Computed values

Formula  Symmetry  Case  Theory  Remark  Result  experiment
Ga<sub>6</sub>InAs<sub>6</sub>Sb  R3m  at 4 GPa  DFT (LDA)  -  mean atomic volume 22.3 A^3/atom  -
Pb<sub>2</sub>NaRbP<sub>2</sub>  P3m1  -  DFT (r2SCAN)  -  formation energy -0.36 eV per atom  -
PbGe<sub>2</sub>Si<sub>5</sub>  Pmm2  at 2 GPa  hybrid DFT (HSE06)  doubtful  k at 589 nm 0.313  -
Sr2RuFeSe6  C2/m  -  HSE12  not the ground state  computed bandgap energy 0.00 eV  -
Ta<sub>2</sub>SrO<sub>6</sub>  P4/mmm  +2% biaxial strain in the (001) plane  TPSS  doubtful  reciprocal of the direction-averaged inverse hole effective mass 1.514 m0  -
BeZn<sub>3</sub>N<sub>2</sub>O  P4/mmm  -  DFT (r2SCAN)  -  mean atomic volume 10.1 A^3/atom  -
PtCo<sub>3</sub>N  P-4m2  -  DFT (PBEsol)  not the ground state  magnetic moment per atom 0.00 μ_B/atom  -
ZnSn<sub>3</sub>O<sub>4</sub>  Amm2  -  DFT (r2SCAN)  -  electron effective mass m* 0.35 m0  -
Co2AuSn  P4/mmm  +2% biaxial strain in the (100) plane  MVS  -  computed bandgap energy 0.00 eV  -
C<sub>8</sub>H<sub>7</sub>BrO<sub>2</sub>  P-1  at 8 GPa  PET-OMat-S+D3(BJ) (machine-learned potential)  -  mean atomic volume 7.9 A^3/atom  C8H7BrO2 (P-1) at ambient pressure: volume 10.70 Å³/atom (173 K, diffraction)
AlCs<sub>3</sub>F<sub>6</sub>  I4/m  -  DFT (PBEsol)  doubtful  reciprocal of the direction-averaged inverse hole effective mass 6.045 m0  -
Pt<sub>2</sub>SrAs  I-42d  -  HSEsol+SOC  -  near-Fermi-level density of states (DOS, window half-width ≈ 0.2 eV) 0.210 states/eV per atom  -